First-principles data

(11-20) rhombohedral In4GaAs5 surface (R3m), 4.2 Å slab by LAK (remark: doubtful: it includes the strain energy of another functional's geometry) → surface energy per unit area 0.45 J m-2
monoclinic Sc8Pt4Cu2ZnCd (P2/m) by hybrid DFT (HSE06) → electronic density of states near the Fermi level (within about 0.4 eV) 0.466 states/eV per atom, ΔE_mix vs. R-3m Sc4Pt2CuZn and R-3m Sc4Pt2CuCd 0.868 meV per atom
hexagonal Zr3SnTe8 (P6_3mc), neutral missing Te atom (VTe) (site 4 of 4), 24-atom supercell by DFT-PBEsol → mean outward displacement of first-shell atoms from the defect site -0.275 Å, maximum host-atom displacement 1.164 Å
(001) cubic Ba3Pd4Zn4 surface (I-43m), 7.9 Å slab by optB88-vdW → work function Φ 3.93 eV
orthorhombic InGa3As4 (Pmm2), neutral Cu in an interstitial position (Cu_i), 32-atom supercell by DFT (r2SCAN) → maximum host-atom displacement 0.057 Å
YZrAs (P4/nmm), (100) surface, 10.2 Å film by DFT-PBEsol → electronic density of states near the Fermi level (within about 0.2 eV) 1.094 states/eV per atom
VSnSe4 (P2/m) by HSE06+D3(BJ) → net spin moment 0.15 μ_B/atom
monoclinic BaSF (C2/m) by hybrid DFT (HSE06) → calculated largest gap near E_F 3.664 eV, calculated energy gap between occupied and unoccupied states 3.664 eV; vs measured: band gap 2.7 eV (optical reflectance)